BaCaSn2O6 (P4/mmm); PBEsol; volume: 13.6 A^3/atom
Ta2AsP (Imm2, #44), -3% biaxial strain in the (001) plane; rSCAN; volume: 16.0 A^3/atom
HCoO2 (Pnnm, #58); r2SCAN; volume: 6.8 A^3/atom [observed: HCoO2 (P63/mmc): volume 7.77 Å³/atom (diffraction)]
φ-AgIn2 (I4/mcm); SevenNet-0 (machine-learned potential); volume: 23.6 A^3/atom [observed: volume 22.17 Å³/atom (diffraction)]
ZnCdCa2S4 (P4/mmm, #123); PET-OMAD-S (machine-learned potential); volume: 20.3 A^3/atom
Hg2PbSTe2 (P3m1, #156); PBEsol; volume: 34.2 A^3/atom
Si2GeSn (Pmm2, #25), -1.6% biaxial strain in the (001) plane; PBE; volume: 24.2 A^3/atom
SnSi2O6 (C2, #5), -1% uniaxial strain along [001]; PBEsol; volume: 14.1 A^3/atom
GaInP2 (P3m1, #156), at 6 GPa; SevenNet-l3i5 (machine-learned potential); volume: 21.7 A^3/atom
ZrFe2PbO6 (R3, #146); PBE; volume: 12.3 A^3/atom
Pb4SSe2Te (Cm), +1.5% biaxial strain in the (100) plane; PBEsol; volume: 29.2 A^3/atom
Al2SiO5 (C2/c, #15); PBE+D3; volume: 8.6 A^3/atom [observed: Al2SiO5 (P-1): volume 9.17 Å³/atom (298 K, diffraction)]
SnCdP2 (P3m1, #156), +0.5% uniaxial strain along [11-20]; PBEsol; volume: 25.4 A^3/atom
AlInN2 (I-42d, #122), +2.4% biaxial strain in the (001) plane; PBEsol+D3(BJ); volume: 12.7 A^3/atom
Mg2ZnO3 (P-6m2); MACE-MPA-0 (machine-learned potential); volume: 11.4 A^3/atom
chalcopyrite ZnGeAs2 (I-42d, #122), -1.5% biaxial strain in the (110) plane; PBE+D3(BJ); volume: 22.8 A^3/atom [observed: unstrained ZnGeAs2 (I-42d): volume 22.40 Å³/atom (diffraction)]
In4Cu (I4/mmm, #139); PET-OMAD-S (machine-learned potential); volume: 22.0 A^3/atom
NbSnS3Se (P3m1); PBE+D3(BJ); volume: 21.0 A^3/atom
LiNbO3-type TaLiO3; PET-MAD-S 1.6+D3(BJ) (machine-learned potential); volume: 10.3 A^3/atom [observed: volume 10.56 Å³/atom (diffraction)]
GaGeSbS4 (I-4m2, #119); LDA; volume: 19.9 A^3/atom
CrMnC2 (Amm2, #38); PBEsol; volume: 7.7 A^3/atom
Li2PtPdZn4 (R-3m); PBEsol; volume: 13.3 A^3/atom
NiCoFe2 (Pmmm, #47); LDA; volume: 10.0 A^3/atom
NbWS2Se2 (P3m1, #156); PBE+D3(BJ); volume: 19.2 A^3/atom
BaSrTi2O6 (Pm); RPBE; volume: 13.5 A^3/atom
VLiO2 (I41/amd, #141); MACE-MPA-0 (machine-learned potential); volume: 9.6 A^3/atom
ZrHf3N4 (Cmmm, #65), +0.75% biaxial strain in the (001) plane; PBEsol; volume: 11.6 A^3/atom
AlGaIn2P4 (Cm, #8), -2% biaxial strain in the (001) plane; GFN1-xTB (tight binding); volume: 23.3 A^3/atom
Mg3ZnO4 (Cmmm); revPBE+U; volume: 9.7 A^3/atom
W3Ta2CN4 (P-6m2, #187), -1% biaxial strain in the (11-20) plane; PBEsol; volume: 10.3 A^3/atom
PbBaOS (R3m, #160), -1% uniaxial strain along [0001]; MACE-MPA-0 (machine-learned potential); volume: 24.9 A^3/atom
YGaN2 (R3m, #160); PBE; volume: 15.1 A^3/atom